First-principles data

1. aluminium (Al): DFT (LDA) DOS near E$_F$ (about ±0.2 eV) 0.380 states/eV per atom, avg. Fermi velocity v$_F$ 14.97 10⁵ m/s, unscreened plasma energy averaged over polarisation directions 12.53 eV, ⟨ρλ⟩ (orientational average) 4.970 10⁻¹⁶ Ω m²; vs experimental value: plasma energy = 14.8 eV, product of resistivity and mean free path = 7.6 10⁻¹⁶ Ω m² (single crystal, by Fuchs' model, residual resistivity against thickness)
2. NbCu$_3$ (space group P4/mmm): hybrid DFT (HSE06) DOS near E$_F$ (about ±0.2 eV) 0.481 states/eV per atom, avg. Fermi velocity v$_F$ 5.518 10⁵ m/s
3. ZrGaAl$_2$ (space group I4/mmm): r2SCAN-L DOS near E$_F$ (about ±0.2 eV) 0.311 states/eV per atom, avg. Fermi velocity v$_F$ 6.683 10⁵ m/s
4. TiPtCuIn (space group F$\bar{4}$3m), fixed TiNiCuIn cell: LAK DOS near E$_F$ (about ±0.2 eV) 0.331 states/eV per atom, avg. Fermi velocity v$_F$ 2.916 10⁵ m/s